Simulation summary

When WMo3Se3Te5 (P3m1) is calculated with rev-vdW-DF2, the volume is 23.5 Å³/atom.
We ran PET-OMAD-S (machine-learned potential) on Hf2TaNbC4 (Imm2) and found that its volume is 11.5 Å³/atom.
We ran PBE on NaAgHgO2 (I4mm) (at 7.5 GPa) and found that its average DOS within approximately ±0.2 eV of the Fermi level is 0.122 states/eV per atom.
We ran PBEsol on Ti2TaMoSi4 (Pmm2) and found that its lattice parameter a is 2.996 angstrom, its b lattice parameter is 8.065 angstrom, its c-axis lattice parameter is 4.882 angstrom, its ρ is 6.826 g/cm3 and its average nearest-neighbor distance ⟨dNN⟩ is 2.595 angstrom.
We ran HSE06@PBE on In7Te10 (R32) (-1.2% biaxial strain in the (11-20) plane) and found that its calculated Eg (direct) is 1.653 eV.
When AlBN2 (P3m1) is calculated with PBEsol, the C33 is 639.5 GPa, the C44 is 118.6 GPa, the polycrystalline Poisson's ratio ν (Hill average) is 0.264, the calculated Vickers hardness (empirical relation) is 21.38 GPa, the polycrystalline longitudinal elastic wave velocity vl is 11.53 km s⁻¹ and the polycrystalline transverse sound velocity is 6.524 km s⁻¹.
We ran r2SCAN on V2Co2O3F9 (C2) and found that its largest local spin magnetic moment μ_spin is 3.040 μB.
We ran MACE-MPA-0 (machine-learned potential) on NaFeO2 (C2/m) and found that its volume is 11.3 Å³/atom. Measurements on NaFeO2 (Pna21) find a volume of 13.60 Å³/atom (diffraction).
We ran PBE on Al2TaNbO8 (Cm) and found that its hole effective mass (harmonic mean over directions) is 2.946 m₀.
We ran GW (G0W0@LDA) on wurtzite SiGe (P63mc) and found that its calculated band gap is 0.82 eV. Experimentally, Si0.5Ge0.5 (alloy, amorphous) has an optical gap of 1.45 eV (film, hydrogenated a-Si,Ge:H, about 50 at.% Ge, glow discharge, Tauc plot).
When a two-dimensional (2D) nanosheet of PdNb2Te6 (+0.75% biaxial strain in its plane) is calculated with PBEsol, the average DOS within approximately ±0.2 eV of the Fermi level is 0.297 states/eV per atom, the elastic strain energy is 0.736 meV atom⁻¹ and the average in-plane stress σ2D (+ tensile, − compressive) is 0.510 N/m.
We ran r2SCAN on wurtzite AlN (P63mc) (+2% biaxial strain in the (0001) plane) (remark: without LO-TO splitting) and found that its highest optical phonon frequency at Γ is 725 1/cm. Experimentally, AlN (F-43m) has a highest zone-centre phonon of 646 cm⁻¹ (film, infrared spectroscopic ellipsometry).